r²SCAN run on GeTiO4 (Cmmm), lattice fixed to that of GeSiO4 finished: average electron effective mass = 0.76 m_e
GLLB-SC run on germanium monophosphide (GeP), free-standing 2D crystal, under an in-plane biaxial strain of +1.2% (remark: doubtful) finished: average electron effective mass = 0.29 m_e
PBEsol+U run on Ba2TiZrO6 (P4/mmm), uniaxial strain ε = +1% along [100] finished: average electron effective mass = 0.63 m_e
LDA run on SrPbTi2O6 (P4/mmm), -2% biaxial strain in the (001) plane (remark: doubtful) finished: average electron effective mass = 0.57 m_e
LDA run on BaAl2ZrO6 (R32) finished: average electron effective mass = 0.84 m_e
GLLB-SC run on alpha-disodium disulfide, -2% (0001) biaxial strain finished: average electron effective mass = 0.43 m_e
r²SCAN+D3(BJ) run on SnBr4 (P21/c), +1.5% shear strain between [010] and [001] finished: average electron effective mass = 0.73 m_e
PBE run on SnSi2Ge3 (Imm2) (remark: doubtful: the gap is so narrow that the bands may be inverted) finished: average electron effective mass = 0.12 m_e
r²SCAN run on phosgenite-type Pb2CO3Br2, at 5 GPa finished: average electron effective mass = 0.52 m_e
PBE+rVV10L run on CaTi2O5 (Pmmn) finished: average electron effective mass = 1.26 m_e
PBE run on In3Ga2N5 (R-3m) (remark: doubtful: the gap is so narrow that the bands may be inverted) finished: average electron effective mass = 0.22 m_e
PBEsol run on KBaZrNbO6 (F-43m) finished: average electron effective mass = 0.48 m_e
mBJ run on RbBe2BO3F2 (R32) finished: average electron effective mass = 0.65 m_e
PBE run on KNaH2S2 (Pm) finished: average electron effective mass = 0.39 m_e
PBEsol run on wurtzite indium monophosphide (P63mc), -2% (11-20) biaxial strain finished: average electron effective mass = 0.06 m_e; vs lab value: InP (P63mc): electron mass 0.078 m_e (nanostructure, along c, magneto-photoluminescence up to 29 T)
PBE+D3 run on MgZnO2 (P3m1), +1.6% uniaxial strain along [0001], other dimensions held finished: average electron effective mass = 0.25 m_e